Calculated properties

| Formula | Space group | System | Functional | Remark | Result | experiment |
|---|---|---|---|---|---|---|
| TaSiC$_{2}$ | No. 186 | (11$\bar{2}$0) face, 4.8 Å film | DFT (PBEsol) | - | surface formation energy 2.01 J m-2 | - |
| Ti$_{3}$Mo$_{3}$C$_{2}$P$_{4}$ | No. 164 | neutral native Ti interstitial, 48-atom cell | DFT-LDA | - | density of states within about 0.4 eV of the Fermi energy 0.433 states/eV per atom | - |
| TaTi$_{3}$Si$_{4}$ | No. 47 | - | DFT (PBE) | - | density of states within about 0.4 eV of the Fermi energy 0.578 states/eV per atom | - |
| ordered NbAs$_{0.5}$P$_{0.5}$ | No. 44 | (010) face, 11.9 Å film | PET-OMAD-S (machine-learned potential) | - | surface formation energy 2.55 J m-2 | - |
| LuYAl2O6 | Imm2 | neutral Al vacancy, 40-atom cell | r2SCAN+rVV10 | - | net spin magnetisation per cell 3 μB; maximum site-projected spin moment 0.487 μB | - |
| Sc3InN4 | Pmmm | neutral N vacancy (site 3 of 3), 32-atom cell, from the pure elements | SCAN | doubtful: it includes the strain energy of another functional's geometry | ΔE$_{f}$ 2.96 eV | - |
| ordered GeS$_{0.5}$Se$_{0.5}$ | No. 11 | - | DFT-LDA | - | calculated smallest valence-to-conduction band gap at the same k-point 1.021 eV | GeS0.5Se0.5 (alloy, Pnma): smallest direct gap 1.38 eV (polarised absorption and photoreflectance) |
| BaMoAsPO8 | Cm | - | DFT (PBE) | - | maximum site-projected spin moment 1.010 μB | - |